First-principles data

Compound & Symmetry & Case & Theory & Remark & Mean atomic volume [Å³/atom] & measured \\
\hline
CdTiBr$_{6}$ & R-3, #148 & - & GGA-PBEsol & - & 27.1 & - \\
BaPdGe$_{3}$ & Fmm2, #42 & - & SevenNet-l3i5 (machine-learned potential) & - & 22.5 & - \\
SnPbGe$_{4}$S$_{2}$Te$_{4}$ & Cm, #8 & - & PET-OMAD-S (machine-learned potential) & - & 25.8 & - \\
B3 ZnO & - & under uniaxial strain of -1.6% in the [110] direction & Tersoff (force field) & - & 11.7 & unstrained ZnO (P63mc): volume = 11.90 Å³/atom (293 K, diffraction) \\
SnSi7 & Cm & - & HSE & - & 21.7 & - \\
Na$_{2}$YSbO$_{4}$ & P2/m, #10 & - & GGA-PBEsol & - & 13.9 & - \\
vulcanite CuTe & Pmmn & - & DFT-LDA & - & 21.3 & volume = 21.37 Å³/atom (diffraction) \\
Y$_{2}$RuAgC & P4/mmm, #123 & - & HSE & - & 19.2 & - \\
Ti$_{6}$PdAs$_{2}$ & P-62m, #189 & - & HSE & - & 16.0 & - \\
Ga3AlPAs3 & P3m1 & - & mBEEF & - & 22.4 & - \\
ordered Mg$_{0.25}$Cd$_{0.5}$Zn$_{0.25}$S & P3m1, #156 & - & PET-MAD-S 1.6 (machine-learned potential) & - & 23.2 & - \\
Mn$_{2}$FePb & P4/mmm, #123 & - & HSE & doubtful & 18.3 & - \\